Computed values

According to SCAN, SnRhHfLi (F4̄3m) has a calculated smallest direct gap of 2.120 eV.
At the r2SCAN level, Zr2InC MAX phase (P63/mmc) shows a resistivity from phonons at 300 K (in the basal plane) of 11.03 μΩ cm, a resistivity from phonons at 300 K (along c) of 62.82 μΩ cm, an electron-phonon coupling constant λ of 0.179 and an electrons' mean free path at 300 K of 14.02 nm.
At the PBEsol level, SnSrH₆ (Fm3̄m) shows an electron effective mass of 0.35 m_e.
At the SCAN level, BiAgBa (P6₃/mmc) shows a calculated band gap of 0.00 eV.
According to MACE-MPA-0 (machine-learned potential), MgZnO2 (Pmn21) has a volume of 12.8 Å³/atom.
In experiments on unstrained LiNbO3 (R3c), the volume is 10.55 Å³/atom (diffraction). According to r2SCAN, ferroelectric LN (+0.5% biaxial strain in the (0001) plane) has a volume of 10.7 Å³/atom.
According to HSE06, CdSiBi₂ (I4̄2d) (+2% uniaxial strain along [100], other dimensions held) has a calculated band gap of 0.00 eV.
According to r2SCAN, KAgBiCl6 (C2) has a volume of 31.4 Å³/atom.
According to SevenNet-0 (machine-learned potential), CoRuVSi₃ (R3m) (-1% biaxial strain in the (0001) plane) has an energy relative to the unstrained cell of 0.589 meV/atom and a mean in-plane stress, positive in tension of -0.607 GPa.
At the r2SCAN level, Pt₁₀RhIr (C2/m) (+4.5% biaxial strain in the (001) plane) shows a longest distance from Ir to its first shell of neighbours of 2.891 Å and a strain normal to the (001) plane of -6.151 %.
According to LDA (VWN), ordered TaSnS₃.₅Se₀.₅ (P3m1) has a density of states within about 0.4 eV of the Fermi level of 0.321 states/eV per atom.
According to SOGGA11, B₃N₂P (Imm2) (+1.2% biaxial strain in the (100) plane) (remark: without LO-TO splitting) has a highest zone-center phonon of 961 cm-1.
According to HSE06, WNb (Cmmm) (at 5 GPa) has a density of states within about 0.2 eV of the Fermi level of 0.585 states/eV per atom and a mean Fermi velocity of 7.924 10⁵ m/s.
At the r²SCAN+D3(BJ)-ATM level, Cd2InAl3O8 (R-3m) (remark: doubtful: it includes the strain energy of another functional's geometry) shows a formation energy of -2.46 eV/atom.
At the PBEsol level, InCuSiGeO₆ (R3) shows a volume of 9.5 Å³/atom.
At the PBEsol level, K2NiF4-type Ca2SiO4 (I4/mmm) (+4.5% shear strain between [001] and [100]) (remark: without LO-TO splitting) shows a highest zone-center phonon of 737 cm-1.